Calculated properties

Crystal & Space group & System & experiment & Functional & Result \\
\hline
cubic PbHfO3 & Pm-3m & - & PbHfO3 (Pbam): volume 13.97 Å³/atom (diffraction) & LDA & mean atomic volume 13.6 Å³ per atom \\
SiO2 & C2/c, monoclinic & -0.75% (001) biaxial strain & unstrained SiO2 (amorphous, fused silica): band gap 9.0 eV (298 K) & HSE06 & calculated electronic band gap 7.36 eV \\
NiCuSe2 & P3m1, trigonal & - & - & PBE & theoretical density 5.852 g cm⁻³; average nearest-neighbour interatomic distance 2.336 Å; lattice parameter along the a axis 3.720 Å; unit-cell parameter c 6.635 Å; avg. NN distance at the Ni site (4 neighbors) 2.327 Å \\
Ga2InP3 & P3m1, trigonal & -3.6% (11-20) biaxial strain & - & RPBE & calculated lowest direct bandgap 0.908 eV \\
AlB2-type VB2 & - & -3% (0001) biaxial strain & - & PBEsol & near-Fermi-level density of states (DOS, window half-width ≈ 0.2 eV) 0.411 states/eV per atom; Fermi-surface average of vF 4.995 10⁵ m/s; E_strain 34.84 meV per atom; average in-plane normal stress (+ tensile, − compressive) -25.17 GPa \\
AgLaOS & P3m1, trigonal & +3.6% [1-100] uniaxial strain, lateral dimensions fixed & - & PBEsol & average nearest-neighbour interatomic distance 2.413 Å; shortest bond length from La to its first coordination sphere 2.402 Å; largest La–ligand distance in the first coordination shell 2.484 Å \\
FeBiO2S & P4mm, tetragonal & uniaxially strained by +4.5% along [110] & - & PET-OMat-S (machine-learned potential) & mean atomic volume 17.2 Å³ per atom \\
SnVS4 & P3m1, trigonal & spins antiparallel between neighbouring (10-10) planes & - & PBE+D3(BJ) & mean atomic volume 19.9 Å³ per atom \\
InHF2 & P4/mmm, tetragonal & - & - & PBEsol & calculated lowest direct bandgap 2.083 eV \\
GeSi5C5Sn & R3, rhombohedral & +2% (0001) biaxial strain & - & MS2 & E_strain 13.96 meV per atom; average in-plane normal stress (+ tensile, − compressive) 8.817 GPa \\
Hf2Pb3C3Sn2 & R3m, rhombohedral & - & - & LDA & calculated electronic band gap 0.00 eV \\
TaWC2 & P3m1 & -3.6% uniaxial strain along [1-100], other dimensions held & - & r2SCAN & near-Fermi-level density of states (DOS, window half-width ≈ 0.2 eV) 0.542 states/eV per atom; Fermi-surface average of vF 3.757 10⁵ m/s; uniaxial stress (+ tensile, − compressive) -10.60 GPa \\